Q: What does GGA-PBEsol give for the trigonal Pb₆S₅Se(101̄0) surface (P3̄m1) (thickness t = 7.4 Å)?
A: The EA is 4.20 eV.

Q: What does GGA-PBEsol give for the trigonal BeZn₂S₃(112̄0) surface (P3m1) (thickness t = 7.3 Å)?
A: The EA is 3.23 eV.

Task: estimate the r²SCAN result for the rutile-type zirconium dioxide(0 0 1) surface (thickness t = 4.8 Å).
Answer: EA 1.85 eV
In the lab, ZrO2 (phase not stated) shows an electron affinity of 2.07 eV.

Task: estimate the HSE06@PBE result for a sheet of SnPtS3Se (Pm) (1 layer) (remark: doubtful).
Answer: EA 4.75 eV

Q: What does PBE0@PBE give for an isolated sheet of ordered Sb₂Se₀.₅S₂.₅?
A: The EA is 4.74 eV.

Task: estimate the PBE+D3(BJ) result for the rhombohedral GaAlNP(112̄0) surface (R3m) (thickness t = 5.3 Å).
Answer: EA 4.50 eV

Task: estimate the PBE+D3(BJ) result for an isolated sheet of monoclinic ordered MoS₁.₅Se₀.₅ (P2/m) (N = 2 layers).
Answer: EA 4.41 eV

Q: What does WC give for a film with its surfaces parallel to the (112̄0) planes of Ga₂NAs (ca. 7 Å thick, in the ordered crystal's own setting, outermost As sites occupied by P)?
A: The EA is 4.44 eV.

Q: What does r²SCAN give for the rutile titanium dioxide(0 0 1) surface (P4₂/mnm) (thickness t = 5.8 Å)?
A: The EA is 3.97 eV.
In the lab, TiO2 (rutile, P42/mnm) shows an electron affinity of 3.9 eV (approximate).

Q: What does PBE+D3(BJ) give for an isolated sheet of rhombohedral Sb₂SeTe₂ (R3m) (N = 2 layers) (remark: doubtful)?
A: The EA is 4.88 eV.

Task: estimate the HSE result for the rhombohedral ordered Ga₀.₂₅Al₀.₇₅P₀.₇₅As₀.₂₅(112̄0) surface (R3m) (thickness t = 9.7 Å).
Answer: EA 4.40 eV

Q: What does HSE give for a film with its surfaces parallel to the (101̄0) planes of Li₃LaBi₂ (ca. 12 Å thick, outermost lithium exchanged for copper) (remark: doubtful: the step to a band edge, which was taken from another method's bands, may not hold here)?
A: The EA is 4.26 eV.

Task: estimate the PBE0@PBE result for the rhombohedral Mg₂PBr(112̄0) surface (R3m) (thickness t = 8.5 Å).
Answer: EA 3.48 eV

Q: What does HSE give for the monoclinic aluminum niobate(1 0 0) surface (thickness t = 17.5 Å)?
A: The EA is 4.00 eV.

Q: What does GGA-PBE give for the trigonal ScInGa₂O₆(101̄0) surface (P3̄m1) (thickness t = 8.6 Å)?
A: The EA is 4.54 eV.

Q: What does PBE+D3 give for the (0001) surface of β-Si3N4 (P63/m) (4.4 Å film)?
A: The EA is 4.62 eV.
Experimentally, Si3N4 (amorphous) has an electron affinity of 2.1 eV.

Q: What does GGA-PBEsol give for the monoclinic Al₆P₂As₃Sb(0 1 0) surface (Cm) (thickness t = 6.1 Å)?
A: The EA is 4.46 eV.

Task: estimate the GGA-PBEsol result for the (11-20) surface of In2PSb (R3m) (6.6 Å film).
Answer: EA 4.60 eV

Task: estimate the HSE06@PBE result for the rhombohedral aluminum oxide(112̄0) surface (R3m) (thickness t = 7.5 Å).
Answer: EA 2.96 eV
In the lab, Al2O3 (phase not stated) shows an electron affinity of 1.92 eV.

Task: estimate the GGA-PBEsol result for an isolated sheet of ordered SnMg₀.₅Cd₀.₅O₂ (remark: doubtful).
Answer: EA 3.48 eV

Q: What does r2SCAN+rVV10 give for a sheet of MgZnI4 (P2/m) (1 layer)?
A: The EA is 4.05 eV.

Q: What does r²SCAN give for the trigonal ordered Sc₀.₅Al₀.₅N(112̄0) surface (P3m1) (thickness t = 8.3 Å)?
A: The EA is 1.85 eV.

Q: What does HSE give for the (010) surface of YSc2AlN4 (Cm) (6.3 Å film)?
A: The EA is 1.76 eV.

Q: What does HSEsol give for the monoclinic YScN₂(0 1 0) surface (C2/m) (thickness t = 8.3 Å)?
A: The EA is 2.20 eV.

Task: estimate the HSE06@PBE result for a sheet of AlCl3.
Answer: EA 1.95 eV

Task: estimate the DFT-LDA result for a sheet of CdHfCl6 (R3) (2 layers) (remark: doubtful: the reference from which the result counts may be unsound).
Answer: EA 4.64 eV

Q: What does r2SCAN+rVV10 give for the cubic zinc sulphide(1 1 0) surface (thickness t = 5.7 Å)?
A: The EA is 3.41 eV.
When it is measured, the electron affinity is 3.8 eV ((110) face, photoemission ionisation energy minus band gap).

Task: estimate the HSE result for the monoclinic SnGeSi₄(0 1 0) surface (Cm) (4.0 Å layer with hydrogen surface passivation).
Answer: EA 2.65 eV

Q: What does GGA-PBE give for the (100) surface of SiSn (Imm2) (8.4 Å film, hydrogen-capped)?
A: The EA is 3.42 eV.

Q: What does GGA-PBEsol give for the rhombohedral ordered HgSe₀.₄Te₀.₆(112̄0) surface (R3m) (thickness t = 9.0 Å)?
A: The EA is 4.47 eV.

Q: What does r²SCAN give for the (10-11) surface of GeBi2S2Te2 (R-3m) (10.6 Å film)?
A: The EA is 4.64 eV.

Q: What does GGA-PBEsol give for the rhombohedral ordered In₀.₅Al₀.₅P₀.₅As₀.₅(112̄0) surface (R3m) (thickness t = 12.4 Å)?
A: The EA is 4.11 eV.